DFT results

HSE06 gives Be2SnGeAs4 [I-4] a lattice constant a of 5.500 Å, a lattice constant c of 11.06 Å, a density of 5.052 g/cm³, a mean distance to the nearest neighbour of 2.324 Å, a shortest distance from Sn to its first shell of neighbours of 2.589 Å and a longest distance from Sn to its first shell of neighbours of 2.589 Å. r2SCAN gives La6AsP3Se2 [No. 5] ((100)-plane biaxial strain: +0.8%) a lattice constant a of 7.423 Å, a lattice constant b of 13.08 Å, a lattice constant c of 7.520 Å, a density of 5.606 g/cm³, a mean distance to the nearest neighbour of 3.011 Å and a shortest distance from La to its first shell of neighbours of 2.990 Å. r2SCAN predicts that Ba2SrInC [P4/mmm] (remark: doubtful: two programs disagree under PBEsol) has a lattice constant a of 5.545 Å. r2SCAN predicts that CdZn4Se4Te [No. 160] ((11-20)-plane biaxial strain: -1.6%) has a lattice constant a of 4.078 Å, a lattice constant c of 50.30 Å, a density of 5.540 g/cm³, a mean distance to the nearest neighbour of 2.474 Å, a shortest distance from Te to its first shell of neighbours of 2.603 Å and a longest distance from Te to its first shell of neighbours of 2.724 Å. r2SCAN gives Pb5S2Se3 [No. 139] a lattice constant a of 4.315 Å, a lattice constant c of 30.47 Å, a density of 7.826 g/cm³ and a mean distance to the nearest neighbour of 3.002 Å. r²SCAN+D3(BJ) gives HfZr4S3Se7 [P3m1] (+2% uniaxial strain along [11-20]) a lattice constant a of 3.753 Å, a lattice constant c of 30.28 Å, a density of 5.297 g/cm³, a mean distance to the nearest neighbour of 2.629 Å, a shortest distance from Hf to its first shell of neighbours of 2.661 Å and a longest distance from Hf to its first shell of neighbours of 2.679 Å. r2SCAN predicts that KSc2F7 [No. 65] has a lattice constant a of 6.525 Å, a lattice constant b of 10.59 Å, a lattice constant c of 4.043 Å, a density of 3.115 g/cm³ and a mean distance to the nearest neighbour of 2.133 Å. HSE06 gives Pb2CdSnSe4 [No. 160] a lattice constant a of 4.259 Å, a lattice constant c of 41.54 Å, a density of 7.341 g/cm³, a mean distance to the nearest neighbour of 2.976 Å, a shortest distance from Sn to its first shell of neighbours of 3.001 Å and a longest distance from Sn to its first shell of neighbours of 3.013 Å. r2SCAN predicts that BaAgZn2Ga [Imm2] (at 3 GPa) has a lattice constant a of 4.612 Å, a lattice constant b of 4.676 Å, a lattice constant c of 9.963 Å, a density of 6.890 g/cm³, a mean distance to the nearest neighbour of 2.734 Å and a shortest distance from Ag to its first shell of neighbours of 2.619 Å. r2SCAN predicts that Ag2SrGeCl6 [R3] has a lattice constant a of 7.015 Å, a lattice constant c of 18.70 Å, a density of 3.680 g/cm³ and a mean distance to the nearest neighbour of 2.644 Å. When unstrained Na3TeF (Pm-3m) is measured, a = 4.703 Å (powder, X-ray diffraction). r2SCAN predicts that Na3TeF [No. 221] (+2.4% uniaxial strain parallel to [111]) has a lattice constant a of 4.690 Å, a density of 3.471 g/cm³, a mean distance to the nearest neighbour of 2.533 Å, a shortest distance from F to its first shell of neighbours of 2.345 Å, a longest distance from F to its first shell of neighbours of 2.345 Å and a mean transverse strain of -0.485 %. As measured, LuNiSb (F-43m) at ambient pressure has a = 6.219 Å (diffraction). r2SCAN gives half-Heusler LuNiSb [F-43m] (at 8 GPa) a lattice constant a of 6.090 Å, a density of 10.45 g/cm³, a mean distance to the nearest neighbour of 2.637 Å, a shortest distance from Lu to its first shell of neighbours of 2.637 Å, a longest distance from Lu to its first shell of neighbours of 2.637 Å and a change in volume of -6.343 %. r²SCAN+D3(BJ) gives Ga3TeSe2 [No. 8] ((001)-plane biaxial strain: -0.5%) a lattice constant a of 16.51 Å, a lattice constant b of 3.852 Å, a lattice constant c of 12.31 Å, a density of 5.183 g/cm³, a mean distance to the nearest neighbour of 2.470 Å and a shortest distance from Te to its first shell of neighbours of 2.622 Å. r2SCAN predicts that Pd5AgSe [No. 123] has a lattice constant a of 4.004 Å, a lattice constant c of 7.071 Å, a density of 10.53 g/cm³ and a mean distance to the nearest neighbour of 2.611 Å. r2SCAN predicts that SrZn2F6 [P-31m] (-1% uniaxial strain along [1-100]) has a lattice constant a of 5.274 Å, a lattice constant c of 5.235 Å, a density of 4.346 g/cm³, a mean distance to the nearest neighbour of 2.071 Å, a shortest distance from F to its first shell of neighbours of 2.024 Å and a longest distance from F to its first shell of neighbours of 2.033 Å. In the lab, MoC (P-6m2) shows a = 2.901, c = 2.786 Å (hexagonal, diffraction database reference) and a density of 8.7 g/cm³ (γ, hexagonal). r2SCAN gives WC-type MoC a lattice constant a of 2.911 Å, a lattice constant c of 2.818 Å, a density of 8.669 g/cm³, a mean distance to the nearest neighbour of 2.193 Å, a shortest distance from Mo to its first shell of neighbours of 2.193 Å and a longest distance from Mo to its first shell of neighbours of 2.193 Å. r2SCAN gives MgZn4SeTe4 [No. 44] (-1.2% uniaxial strain parallel to [001]) a lattice constant a of 4.327 Å, a lattice constant b of 4.329 Å, a lattice constant c of 30.14 Å, a density of 5.149 g/cm³, a mean distance to the nearest neighbour of 2.615 Å and a shortest distance from Zn to its first shell of neighbours of 2.517 Å. r²SCAN+D3(BJ) predicts that HfZrSe3Te [No. 156] has a lattice constant a of 3.811 Å, a lattice constant c of 12.73 Å, a density of 6.573 g/cm³, a mean distance to the nearest neighbour of 2.712 Å, a shortest distance from Se to its first shell of neighbours of 2.666 Å and a longest distance from Se to its first shell of neighbours of 2.682 Å. r2SCAN predicts that CaLaPd2As2 [No. 164] (+2.4% uniaxial strain parallel to [11-20]) has a lattice constant a of 4.295 Å, a lattice constant c of 8.123 Å, a density of 6.806 g/cm³, a mean distance to the nearest neighbour of 2.717 Å, a shortest distance from As to its first shell of neighbours of 2.496 Å and a longest distance from As to its first shell of neighbours of 2.510 Å. r2SCAN gives GaAl4N2P3 [I-4m2] (-2.4% biaxial strain in the (001) plane) a lattice constant a of 3.491 Å, a lattice constant c of 25.26 Å, a density of 3.221 g/cm³, a mean distance to the nearest neighbour of 2.103 Å, a shortest distance from Ga to its first shell of neighbours of 2.274 Å and a longest distance from Ga to its first shell of neighbours of 2.274 Å. r2SCAN gives CaTi2Ir2 [I4/mmm] (at 7.5 GPa) a lattice constant a of 4.147 Å, a lattice constant c of 10.72 Å, a density of 9.369 g/cm³, a mean distance to the nearest neighbour of 2.643 Å, a shortest distance from Ti to its first shell of neighbours of 2.505 Å and a longest distance from Ti to its first shell of neighbours of 2.505 Å. r2SCAN predicts that RbYS2 [No. 194] has a lattice constant a of 4.061 Å, a lattice constant c of 15.33 Å, a density of 3.619 g/cm³ and a mean distance to the nearest neighbour of 2.909 Å. HSE06 gives Ba2SrMn2O8 [No. 166] a lattice constant a of 5.686 Å, a lattice constant c of 21.06 Å, a density of 5.071 g/cm³, a mean distance to the nearest neighbour of 1.877 Å, a shortest distance from Ba to its first shell of neighbours of 2.522 Å and a longest distance from Ba to its first shell of neighbours of 2.914 Å. r2SCAN gives MgZnSSe [No. 25] ((001)-plane biaxial strain: +1%) a lattice constant a of 4.022 Å, a lattice constant b of 4.056 Å, a lattice constant c of 5.603 Å, a density of 3.646 g/cm³, a mean distance to the nearest neighbour of 2.418 Å and a shortest distance from Zn to its first shell of neighbours of 2.381 Å. r2SCAN gives In3GaAsSb3 [No. 160] a lattice constant a of 4.485 Å, a lattice constant c of 44.00 Å, a density of 5.553 g/cm³ and a mean distance to the nearest neighbour of 2.701 Å. r2SCAN gives GaAl2As2Sb [I-4m2] a lattice constant a of 4.134 Å, a lattice constant c of 17.54 Å, a density of 4.382 g/cm³, a mean distance to the nearest neighbour of 2.508 Å, a shortest distance from As to its first shell of neighbours of 2.483 Å and a longest distance from As to its first shell of neighbours of 2.490 Å. r²SCAN+D3(BJ) predicts that Pt3SeS3Te2 [P3m1] (-1.2% biaxial strain in the (0001) plane) has a lattice constant a of 3.713 Å, a lattice constant c of 15.51 Å, a density of 9.108 g/cm³, a mean distance to the nearest neighbour of 2.500 Å, a shortest distance from Te to its first shell of neighbours of 2.607 Å and a longest distance from Te to its first shell of neighbours of 2.612 Å. HSE06 gives Ge5SSeTe3 [No. 8] ((001)-plane biaxial strain: +2%) a lattice constant a of 7.751 Å, a lattice constant b of 4.140 Å, a lattice constant c of 16.34 Å, a density of 5.459 g/cm³, a mean distance to the nearest neighbour of 2.642 Å and a shortest distance from Te to its first shell of neighbours of 2.782 Å. r2SCAN gives Zr5TaSi4 [No. 83] a lattice constant a of 6.976 Å, a lattice constant c of 3.733 Å, a density of 6.848 g/cm³ and a mean distance to the nearest neighbour of 2.619 Å. In experiments on LiTaO3 (R3c), a = 5.154, c = 13.781 Å (single crystal, 298 K, congruent composition) and the density is 7450 kg/m³ (single crystal, trigonal 3m). r2SCAN gives LiNbO3-type LiTaO3 a lattice constant a of 5.137 Å, a lattice constant c of 13.82 Å, a density of 7.443 g/cm³, a mean distance to the nearest neighbour of 1.940 Å, a shortest distance from O to its first shell of neighbours of 1.917 Å and a longest distance from O to its first shell of neighbours of 2.273 Å. r2SCAN gives Sn4PbS2Se3 [No. 44] a lattice constant a of 4.186 Å, a lattice constant b of 5.985 Å, a lattice constant c of 21.61 Å, a density of 6.031 g/cm³, a mean distance to the nearest neighbour of 2.832 Å and a shortest distance from Pb to its first shell of neighbours of 2.934 Å. r2SCAN gives La3Bi2Te [Immm] a lattice constant a of 4.676 Å, a lattice constant b of 6.604 Å, a lattice constant c of 14.01 Å, a density of 7.387 g/cm³ and a mean distance to the nearest neighbour of 3.294 Å.